| compound | symmetry | experimental value | theory | atomic volume [A^3/atom] |
|---|---|---|---|---|
| rock-salt CaTe | Fm-3m | volume = 31.93 Å³/atom (diffraction) | PBE0 | 32.5 |
| Sb2S | P-3m1 | - | r²SCAN+D4 | 27.7 |
| La3ZnO | Cmcm | - | r²SCAN | 25.2 |
| Hf4C3O | Cmmm | - | r²SCAN | 12.3 |
| In3AsS3 | Cm | - | HSEsol | 27.3 |
| SrNiGe2 | Cmcm | - | r²SCAN | 19.7 |
| MnPt7Ge2 | I4/mmm | - | r²SCAN | 16.0 |
| Hg5Te4S | R3m | - | HSEsol | 32.1 |
| AgCuCdGeSe4 | I-4 | - | HSE06+D3 | 23.8 |
| BaTi2O5 | Pnma | BaTi2O5 (C2): volume = 12.70 Å³/atom (293 K, diffraction) | r²SCAN | 13.8 |
| BaSb3 | C2/m | - | r²SCAN | 35.8 |
| Rh6Sn4B | P63/mmc | volume = 16.88 Å³/atom (diffraction) | r²SCAN | 17.1 |